Calculated properties

compound & space group & case & expt. & method & remark & result \\
\hline
Ba2PtH6(110) & Cmce & 5.4 Å thin film & - & AM05 & - & surface formation energy 0.52 J/m2 \\
Ba3Al3SiGe2 & R32 & zinc-on-silicon substitution (Zn_Si), 1 of 4 replaced & - & r2SCAN & - & D(E) averaged from about 0.4 eV below to about 0.4 eV above EF 0.464 states/eV per atom \\
PtRu2GaAl2 & Cmmm & (100) surface, 8.5 Å film & - & LDA & - & work function Φ 4.93 eV \\
BaAl4 & I4/mmm & neutral aluminum vacancy (V_Al) (4-fold site), 25-atom supercell at +1.5% (001) epitaxial strain & - & SCAN & - & D(E) averaged from about 0.4 eV below to about 0.4 eV above EF 0.296 states/eV per atom \\
Cu2TlTe2 & I4/mmm & manganese-on-copper substitution (Mn_Cu), 1 of 10 replaced & - & PBEsol & - & D(E) averaged from about 0.4 eV below to about 0.4 eV above EF 0.352 states/eV per atom; spin polarisation in the vicinity of the Fermi level 4.41 %; total spin magnetic moment of the cell 3.511 Bohr magnetons; highest spin magnetic moment among all atomic sites 3.454 Bohr magnetons \\
LiBiO3 & R-3 & - & - & r2SCAN+rVV10 & doubtful & direction-averaged hole mass mh (harmonic mean) 2.577 m0 \\
NdMn6SiGe5 & P-6m2 & - & - & PBE & - & D(E) averaged from about 0.4 eV below to about 0.4 eV above EF 0.903 states/eV per atom; spin polarisation in the vicinity of the Fermi level 38.95 %; highest spin magnetic moment among all atomic sites 2.762 Bohr magnetons; ΔE_mix vs. P6/mmm NdMn6Ge6 and P6/mmm NdMn6Si6 -5.866 meV/atom \\
HfSiO4 & I-4m2 & - & HfSiO4 (I41/amd): volume = 10.73 Å³/atom (diffraction) & PBEsol & - & cell volume per atom 11.2 Å³/atom \\
AlB2-type ThAl2(11-20) & - & 11.0 Å thin film & - & LDA (VWN) & doubtful: it includes the strain energy of another functional's geometry & surface formation energy 1.66 J/m2 \\
CuO & - & (101) film, thickness ≈ 8 Å, Se substituted for the outermost O & - & r2SCAN & - & D(E) averaged from about 0.2 eV below to about 0.2 eV above EF 0.323 states/eV per atom; spin polarisation in the vicinity of the Fermi level -2.93 %; highest spin magnetic moment among all atomic sites 0.475 Bohr magnetons \\
In3AsP2 & Cc & - & - & PBEsol & doubtful: the gap is so narrow that the bands may be inverted & direction-averaged hole mass mh (harmonic mean) 0.055 m0 \\
VMnC(100) & I-4m2 & 3.9 Å thin film & - & PBEsol & doubtful & surface formation energy 2.23 J/m2 \\
MgCdTe2 & R3m & (11-20) surface, 9.3 Å film & - & LAK & - & conduction band minimum below the vacuum level 3.42 eV \\
δ-Ni3Sb(100) & - & 6.4 Å thin film & - & PET-OMat-S (machine-learned potential) & - & surface formation energy 1.18 J/m2 \\
Ge2SSe & Pm & sheet, 1 layer & bulk Ge2SSe (alloy, Pnma): band gap = 1.28 eV (optical absorption) & LDA & - & calculated VBM–CBM gap 1.20 eV \\
ordered GaSe0.5S0.5 & P3m1 & sheet, layer count 3 & - & PBE+D3(BJ) & doubtful & conduction band minimum below the vacuum level 4.10 eV \\